revPBE+D3 gives 6H-perovskite Ba3MgSb2O9 a formation enthalpy of -2.31 eV/atom.

When Ce2O3 (P-3m1) is measured, the band gap is 2.4 eV (optical measurement). HSE06 predicts that A-type Ce2O3 (on the r2SCAN+U structure) has a theoretical energy band gap of 2.88 eV.

PBE gives Ruddlesden–Popper Sr3Ti2O7 a formation enthalpy of -3.09 eV/atom.

optB88-vdW predicts that half-Heusler TiCoSb has a theoretical energy band gap of 1.05 eV.

Measurements on CsBr (Pm-3m) find a = 4.287 Å (single crystal). PBE predicts that B2 CsBr has a cell length a of 4.389 Å.

As measured, Ni2Mo3O8 (P63mc) has a = 5.747, c = 9.863 Å (15 K, neutron powder diffraction). r²SCAN+rVV10 gives Ni2Mo3O8 (P63mc) a cell length a of 5.715 Å and a length of lattice vector c of 9.849 Å.

BLYP predicts that Ni3(BO3)2 (Pnnm) has a high-frequency dielectric constant of 6.24.

r²SCANh predicts that Bi2CdS4 (C2/m) (on the r2SCAN+rVV10 structure) has a theoretical energy band gap of 2.10 eV.

HSE06, corrected for spin-orbit coupling gives TlPbI3 (Cmcm) a formation enthalpy of -0.65 eV/atom.

As measured, LiGdF4 (I41/a) has a bulk modulus of 76 GPa (Birch-Murnaghan fit). r2SCAN gives scheelite LiGdF4 a bulk modulus K of 84 GPa.

HSEsol predicts that antifluorite Na2O has a theoretical smallest valence-to-conduction band separation at the same k-point of 3.53 eV.

In the lab, TiB2 (P6/mmm) shows a = 3.03, c = 3.23 Å (AlB2 type). MS2 predicts that AlB2-type TiB2 (P6/mmm) has a cell length a of 3.011 Å and a length of lattice vector c of 3.234 Å.

As measured, CrF2 (P21/c) has a = 3.505 Å (diffraction cell quoted from ICSD 31827, on the paper's own axes). PBE predicts that CrF2 (P21/c) has a cell length a of 3.736 Å, a lattice constant b of 4.702 Å, a length of lattice vector c of 5.515 Å and a β of 120.14 degrees.

LDA predicts that santarosaite (CuB2O4) has a formation enthalpy of -2.20 eV/atom.

When TlInSe2 (I4/mcm) is measured, the C11 is 42.11 GPa (single crystal, ultrasonic pulse-echo overlap), the C12 is 12.59 GPa (single crystal, ultrasonic pulse-echo overlap) and the C13 is 8.93 GPa (single crystal, ultrasonic pulse-echo overlap). HSE06 predicts that TlSe-type TlInSe2 has an isotropic modulus of rigidity of 12.4 GPa, a Young's modulus of a randomly oriented polycrystal of 31.8 GPa, an orientation-averaged Poisson's ratio of 0.285, an elastic stiffness coefficient c11 of 38.1 GPa, an elastic stiffness coefficient c12 of 14.6 GPa and an elastic stiffness coefficient c13 of 11.9 GPa.

B3LYP gives magnesite (MgCO3) (R-3c) a theoretical smallest valence-to-conduction band separation at the same k-point of 7.99 eV.

Measurements on SrSe (Fm-3m) find a band gap of 3.81 eV (NaCl type, single crystal, 2 K, indirect, X conduction band to Gamma valence band). DD-RSH-CAM with spin-orbit coupling predicts that rock-salt SrSe (on the r2SCAN+rVV10 structure) has a theoretical energy band gap of 3.58 eV.

r2SCAN gives skutterudite IrSb3 a cohesive energy of 4.07 eV/atom.

PBE0 gives rhombohedral BiFeO3 a theoretical energy band gap of 4.30 eV.

When Li2B4O7 (I41cd) is measured, a = 9.479, c = 10.29 Å (298 K, X-ray diffraction). HSE06 gives Li2B4O7 (I41cd) a cell length a of 9.466 Å and a length of lattice vector c of 10.751 Å.

vdW-DF2 predicts that LiEuPSe4 (Ama2) has a formation enthalpy of -0.91 eV/atom.

Measurements on PdS2 (Pbca) find a band gap of 0.7 eV. r²SCANh gives orthorhombic PdS2 a theoretical energy band gap of 1.10 eV.

Measurements on CeB6 (Pm-3m) find an ordered moment of 0.7 μB (CaB6 type, for Ce, 1.3 K). rev-vdW-DF2 predicts that CeB6 (Pm-3m) has a spin contribution to the Ce magnetic moment of 0.69 μB.

When CdCl2 (R-3m) is measured, the volume is 24.94 Å³/atom (diffraction). r²SCANh gives CdCl2 (R-3m) an atomic volume of 26.3 Å³/atom.

r²SCAN0 gives Sn4As3 (R-3m) a formation enthalpy of 0.02 eV/atom.

In the lab, CsCl (Pm-3m) shows a band gap of 8.3 eV. r²SCANh predicts that alpha-CsCl (on the r2SCAN+rVV10 structure) has a theoretical energy band gap of 6.60 eV.

B3LYP predicts that skutterudite EuOs4Sb12 has an atomic volume of 25.1 Å³/atom.

r2SCAN gives cubic perovskite KMgF3 a formation enthalpy of -3.60 eV/atom.

rVV10 predicts that PrNi5 (P6/mmm) (remark: 4f moments left out) has a magnetization M of 0.24 μ_B/atom.

PBE gives K3Cu3Th2S7 (Cmcm) a formation enthalpy of -1.34 eV/atom.

BEEF-vdW gives zircon ErVO4 (remark: 4f levels left out) a theoretical energy band gap of 2.90 eV.

As measured, TmZn (Pm-3m) has a C44 of 52.2 GPa (300 K). r²SCAN0 gives B2 TmZn an elastic stiffness coefficient c33 of 111 GPa, an elastic stiffness coefficient c44 of 65.0 GPa and an elastic stiffness coefficient c66 of 65.0 GPa.